Computed values

compound  symmetry  experiment  method  result
monoclinic CdSbI  P2_1/m  -  HSE06  theoretical smallest direct band-gap energy E_g,dir 0.97 eV; theoretical E_g (with SOC) 0.89 eV; theoretical direct band gap with SOC 0.89 eV
cubic CuBaP  P2_13  -  HSE06  theoretical smallest direct band-gap energy E_g,dir 1.74 eV; theoretical E_g (with SOC) 1.48 eV
monoclinic ordered InI0.2Br0.8  C2/m  -  HSE06  theoretical smallest direct band-gap energy E_g,dir 1.27 eV; theoretical E_g (with SOC) 1.21 eV; theoretical direct band gap with SOC 1.22 eV
monoclinic YK2SbSe4  P2/m  -  HSE06  theoretical smallest direct band-gap energy E_g,dir 2.04 eV; theoretical E_g (with SOC) 1.91 eV; theoretical direct band gap with SOC 1.96 eV
tetragonal ordered MgSe0.2S0.8  I4/mmm  -  GW (G0W0@r²SCAN)  theoretical smallest direct band-gap energy E_g,dir 4.63 eV; QP weight at the VBM 0.79; Z(CBM) 0.83; theoretical E_g (with SOC) 4.39 eV; theoretical direct band gap with SOC 4.54 eV
tetragonal InNa2BS4  I-4  -  HSE06  theoretical smallest direct band-gap energy E_g,dir 3.60 eV; theoretical E_g (with SOC) 3.60 eV
Ba3MgH8  P63mc  -  HSE06  theoretical smallest direct band-gap energy E_g,dir 3.96 eV; theoretical E_g (with SOC) 3.62 eV
Gd2InSbO7  Imma  Gd2InSbO7 (cubic pyrochlore, Fd-3m): band gap = 2.9 eV (powder, UV-visible absorption)  HSE06  theoretical smallest direct band-gap energy E_g,dir 3.95 eV; theoretical E_g (with SOC) 3.95 eV
monoclinic ThCeCa2N4  P2/m  -  HSE06  theoretical smallest direct band-gap energy E_g,dir 2.20 eV; theoretical E_g (with SOC) 1.95 eV; theoretical direct band gap with SOC 1.95 eV
BaScReO6  P312  -  HSE06  theoretical smallest direct band-gap energy E_g,dir 3.61 eV; theoretical E_g (with SOC) 3.54 eV; theoretical direct band gap with SOC 3.54 eV
triclinic FeLi7O5F  P1  -  HSE06  theoretical smallest direct band-gap energy E_g,dir 2.28 eV
hexagonal Cs3Ba4C3O9F5  P6_3mc  -  r²SCAN  theoretical smallest direct band-gap energy E_g,dir 5.56 eV